| Crystal | Symmetry | System | Theory | Remark | Result | experimental value |
|---|---|---|---|---|---|---|
| YAlO3 | Pnma | face: (1 2 1) | a search for surface states (r2SCAN) | - | calculated part of the gap that surface states fill 1.74 eV; calculated reach of filled surface states into the gap 0.59 eV; calculated reach of empty surface states into the gap 1.15 eV | - |
| Y2MnCo2 | Immm, no. 71 | - | the study of a magnetic slab (r2SCAN) | - | rise of the most magnetic element's moment at the face 0.08 μB | - |
| Sc3Tl | Pm-3m | (100) surface | r2SCAN | - | surface energy 1.22 J/m² | - |
| Cd4ZnTe5 | I-4 | - | r2SCAN | - | density 5.68 g/cm³; energy above competing phases 3 meV/atom; cohesive energy 2.28 eV/atom | - |
| Zr7AlC8 | Fm-3m | no spin | r2SCAN | - | formation energy -0.74 eV per atom | - |
| BaTi2Ir2 | I4/mmm, no. 139 | - | r2SCAN | - | density 9.65 g/cm³; energy above competing phases 150 meV/atom; cohesive energy 5.75 eV/atom; states at Fermi level 0.88 per eV per atom | - |
| Ba2CuO2Cl | R-3m, no. 166 | - | r2SCAN+rVV10 | - | bulk modulus 50 GPa | - |
| AuV2S4 | Cm, no. 8 | - | r2SCAN+rVV10 | - | barrier to sliding 2.66 meV/Å²; barrier to sliding, at the harder gap if there are two 2.66 meV/Å² | - |
| CaIrO3 | Pnma | - | r2SCAN | - | elongation of the equilibrium shape 1.04; flatness of the equilibrium shape 1.069; share of the equilibrium shape on its main form of face 29 %; mean surface energy of the equilibrium shape 1.43 J/m²; formation energy of a 5 nm particle -1.731 eV per atom; sphericity of the equilibrium shape 0.94 | - |
| Ti2Ag | I4/mmm, no. 139 | - | r2SCAN | - | shear modulus 49 GPa; Young's modulus 130 GPa | - |
| SiO2(111) slab | Pm-3m, no. 221 | - | r2SCAN | - | ionization energy 8.50 eV | SiO2 (amorphous): ionisation energy 9.4 eV |
| Bi4GeTe7(0001) slab | P-3m1, no. 164 | - | r2SCAN+D4 | - | surface energy 0.13 J/m² | - |
| PrHI2 | R3m, no. 160 | - | HSE06 | 4f levels left out | calculated least direct gap 4.02 eV; calculated band gap with spin-orbit coupling 3.62 eV | - |
| As2Te2S | P2_1/c, no. 14 | - | HSE06 | - | calculated least direct gap 1.60 eV | - |
| Ti3Ge2 | P4/mbm, no. 127 | - | r2SCAN | - | bulk modulus 138 GPa | - |
| WRu3 | P6_3/mmc, no. 194 | Al in dilute solid solution | r2SCAN | - | heat of solution of Al -0.95 eV; heat of solution of Al at saturation 0.74 eV; change of volume by one atom of Al 0.8 Å³ | - |
| ScNi4Ge2 | P4_2/mnm, no. 136 | compare: elements | PBEsol | - | volume in PBEsol 13.02 Å³ per atom; formation energy in PBEsol -0.555 eV per atom | - |
| SrNb2O4 | Pbcm | - | r2SCAN+rVV10 | - | density 6.02 g/cm³; energy above competing phases -23 meV/atom; cohesive energy 6.78 eV/atom | - |
| ThMgPb | I4/mmm, no. 139 | - | r2SCAN | - | volume 28.0 Å³ per atom | - |
| CuCd2GaS4 | I-42m, no. 121 | - | r2SCAN | - | volume 21.8 Å³ per atom | - |
| Ba3SrHfO6 | R-3c | - | HSEsol | - | magnetic moment 0.00 μB per atom | - |
| La2C2Se | C2/c, no. 15 | - | PBEsol | - | magnetic moment 0.00 μB per atom | - |
| SrBiO3 | P2_1/c, no. 14 | Se_i defect | r2SCAN | - | volume that one added Se atom takes up 49.5 Å³; change of the cell's net moment with one Se atom added 0.00 μB | - |
| ZnN2H4Te | P2_1, no. 4 | - | HSE06 | - | calculated least direct gap 3.37 eV | - |
| TiGeO4 | Cmmm, no. 65 | - | r2SCAN+rVV10 | - | elongation of the equilibrium shape 1.24; flatness of the equilibrium shape 1.3; share of the equilibrium shape on its main form of face 22 %; mean surface energy of the equilibrium shape 1.41 J/m²; formation energy of a 5 nm particle -2.517 eV per atom; sphericity of the equilibrium shape 0.928 | - |
| Fe4Ti2O9(10-13) slab | P-3, no. 147 | - | r2SCAN | - | surface energy 0.93 J/m² | - |
| Cu2HgIn2S5 | C222_1, no. 20 | - | r2SCAN | - | volume 22.1 Å³ per atom | - |
| Ge2Se3 | P21/c | - | r2SCAN | - | formation energy -0.24 eV per atom | - |
| Zr18Mo18ON17 | P4mm | no spin | r2SCAN | - | volume 13.4 Å³ per atom | - |
| ZrNbAl6 | P4/mmm, no. 123 | - | r2SCAN | - | volume 16.6 Å³ per atom | - |
| chalcopyrite ZnSnP2 | - | - | HSE06+D3 | - | magnetic moment 0.00 μB per atom | - |
| beta-Lu2Si2O7 | - | - | an estimate of Ce³⁺'s light (PBEsol ΔSCF and a learned potential's force constants) | - | estimated Stokes shift of Ce³⁺ 0.13 eV; estimated width of each of Ce³⁺'s two emission bands at 300 K 156 meV | - |